DFT results

Calculations on neutral zirconium on the chromium site in rhombohedral Zr2Ti2CrN5 in R3m (40 atoms/cell) with HSE06 hybrid DFT yield a maximum site-projected spin moment of 2.534 Bohr magnetons.

With r2SCAN meta-GGA, we obtain for the (001) tetragonal NiFe surface in I41/amd (12.4 Å thick film) a maximum site-projected spin moment of 3.296 Bohr magnetons.

Calculations on the (11-20) rhombohedral GdCuO2 surface in R-3m (3.6 Å thick film) with r2SCAN meta-GGA yield a maximum site-projected spin moment of 6.870 Bohr magnetons.

With PBEsol+SOC, we obtain for zircon-type EuCrO4 a maximum site-projected spin moment of 6.252 Bohr magnetons and a largest single-atom μ_orb (magnitude) of 0.672 Bohr magnetons.

With r2SCAN meta-GGA, we obtain for KAgRuCl6 in P312 a maximum site-projected spin moment of 1.290 Bohr magnetons.

With r2SCAN+D3(BJ), we obtain for monoclinic Hf2VSnS8 in P2/m a maximum site-projected spin moment of 1.091 Bohr magnetons.

With r2SCAN+D4, we obtain for a neutral antimony-site vacancy (site 1 of 2) in trigonal Al6PAs3Sb2 in P3m1 (48 atoms/cell) a maximum site-projected spin moment of 0.125 Bohr magnetons.

Calculations on the (010) orthorhombic MnSbS2Cl surface in Pnma (3.8 Å thick film) with HSE06 hybrid DFT (remark: not the ground state) yield a maximum site-projected spin moment of 4.469 Bohr magnetons.

With r2SCAN meta-GGA, we obtain for the (010) orthorhombic SrNiF4 surface in Cmc21 (21.5 Å thick film) (remark: not the ground state) a maximum site-projected spin moment of 1.758 Bohr magnetons.

Calculations on NiRh2O4 in I41/amd with HSE06 hybrid DFT yield a maximum site-projected spin moment of 1.710 Bohr magnetons.

When Cu2V2O7 (Fdd2) is measured, the ordered moment is 0.93 μB (for Cu, neutron diffraction). Calculations on beta-Cu2V2O7 in C2/c with AM05 (remark: not the ground state; doubtful: the run may have ended in a false, metastable or unconverged electronic or spin state) yield a maximum site-projected spin moment of 0.001 Bohr magnetons.

Experimentally, Fe3Ga (Fm-3m) has an ordered moment of 1.7 μB (for Fe). With HISS, we obtain for D03 Fe3Ga a maximum site-projected spin moment of 3.279 Bohr magnetons.

With DFT (PBEsol), we obtain for a neutral O vacancy (site 5 of 5) in TaNbO5 in Cc (28-atom cell) a maximum site-projected spin moment of 0.307 Bohr magnetons.

With HSEsol, we obtain for the (100) tetragonal Fr2MoOCl5 surface in I4mm (14.5 Å thick film) a maximum site-projected spin moment of 0.479 Bohr magnetons.

In the lab, Ca4IrO6 (R-3c) shows an ordered moment of 0.42 μB (for Ir, taking the moments' arrangement from a calculation, at 4 K, by neutron diffraction, on a powder). With r2SCAN+rVV10, we obtain for rhombohedral Ca4IrO6 in R-3c a maximum site-projected spin moment of 0.505 Bohr magnetons.

With r2SCAN+rVV10, we obtain for monoclinic KCr3S5 in C2/m (remark: not the ground state) a maximum site-projected spin moment of 2.911 Bohr magnetons.